DFT results

trigonal Zn4S3Se (No. 156) by HSE06@PBE => calculated bandgap energy 2.8 eV
orthorhombic Sn9Si7 (No. 35), (001) plane strained biaxially by +1.6% by MACE-MPA-0 (machine-learned potential) => V/N 29 A^3/atom
cubic Rh13V4Y6 (No. 229) by PBE => V/N 18 A^3/atom
orthorhombic Ti2LaKO6 (No. 38) by SevenNet-0+D3(BJ) (machine-learned potential) => arithmetic mean of the Voigt and Reuss shear moduli 69.79 GPa, polycrystalline Young's modulus (Hill) 180.8 GPa, ν_H 0.295, polycrystalline P-wave velocity 6.846 km/s, polycrystalline transverse sound velocity 3.691 km/s, θ_D from the mean sound velocity 536.0 K
monoclinic yttrium orthotantalate (No. 12) by MACE-MPA-0 (machine-learned potential) => formation energy per atom -3.4 eV per atom; vs lab value: YTaO4 (M' monoclinic, P2/c): formation enthalpy = -2067 kJ/mol (powder, 298 K, oxide melt solution calorimetry with literature oxide enthalpies)
Sc2CH2 (I-4m2) by r2SCAN => electron band mass 1.93 mₑ
trigonal Ca3P2As4I4 (No. 156) by PBEsol => N(E) within ~0.4 eV of E_F 0.607 states/eV per atom
BaMnAs (P212121) by PBE => unit-cell edge length a 6.195 angstrom, b-axis length 6.830 angstrom, cell parameter along the c axis 7.513 angstrom
trigonal Ge2Au2Te5 (No. 164) by LAK (remark: doubtful: it includes the strain energy of another functional's geometry) => formation energy per atom 0.1 eV per atom
trigonal Mn5Zr5Si6 (No. 157) by MACE-MPA-0 (machine-learned potential) (remark: without LO-TO splitting) => top zone-centre optical mode 337 cm-1
ScSbSe2Te, nanosheet by AM05 (remark: doubtful) => E_vac − E_CBM 4.1 eV
orthorhombic Mo2TaZr2Hf (No. 44) by LDA (VWN) => N(E) within ~0.2 eV of E_F 1.056 states/eV per atom
rhombohedral SnCo3PtS2 (No. 166), uniaxial strain ε = +0.8% along [0001] by PBEsol => maximum spin magnetic moment on a single atom 0.785 μ_B, strain energy E_s 0.328 meV atom⁻¹, σ (uniaxial, tension positive) 1.213 GPa
tetragonal BST 50/50 (No. 107), uniaxial strain ε = +4.5% along [100] by PBEsol => V/N 13 A^3/atom
cubic dibismuth tetroxide (No. 225) by PET-MAD-S 1.6 (machine-learned potential) => arithmetic mean of the Voigt and Reuss shear moduli 71.89 GPa, polycrystalline Young's modulus (Hill) 177.4 GPa, elastic stiffness constant C11 258.1 GPa, elastic stiffness constant C12 37.40 GPa, elastic stiffness constant C44 53.60 GPa, ν_H 0.234
ψ-In2Au3, (0001) plane strained biaxially by -1.2% by PBE => unit-cell edge length a 4.639 angstrom, cell parameter along the c axis 5.820 angstrom, density ρ 12.56 g/cm³, mean nearest-neighbour distance 2.810 angstrom, smallest first-neighbour distance of indium 2.788 angstrom, largest In–ligand distance in the first coordination shell 3.373 angstrom; vs lab value: unstrained In2Au3 (P-3m1): a = 4.537, c = 5.659 Å (X-ray diffraction)